Calculated properties

At the GGA-PBEsol level, TaMoAs<sub>2</sub> (#44) (-1% (100) biaxial strain) shows a mean density of states in a window of roughly ±0.2 eV centred on E<sub>F</sub> of 0.360 states/eV per atom, a mean magnitude of the group velocity on the Fermi surface of 4.766 10⁵ m/s, a direction-averaged Drude plasma frequency of 3.764 eV, a ρ<sub>0λ</sub> averaged over transport directions of 17.91 10⁻¹⁶ Ω m², a strain-induced change in total energy of 3.097 meV atom⁻¹ and an average in-plane stress (σ<sub>xx</sub> + σ<sub>yy</sub>)/2 (tensile > 0) of -3.039 GPa.

At the LAK level, Na2HgCl2Br2 (C2) shows a calculated band gap E<sub>g</sub> of 2.69 eV.

At the WC level, antiperovskite Mg<sub>3</sub>NSb (under 5 GPa) shows a calculated band gap E<sub>g</sub> of 0.90 eV. Experiment gives Mg3NSb (Pm-3m) a smallest direct gap of 1.3 eV (film, 295 K, optical absorption onset).

According to r²SCAN, BaCaAg<sub>2</sub>Te<sub>2</sub>F<sub>2</sub> (#99) has a lowest optical-branch frequency at the BZ center (negative for an imaginary mode) of 48.23 cm^-1, an average ε<sub>∞</sub> of 5.916 and a long-wavelength refractive index n<sub>∞</sub> averaged over polarisation directions of 2.432.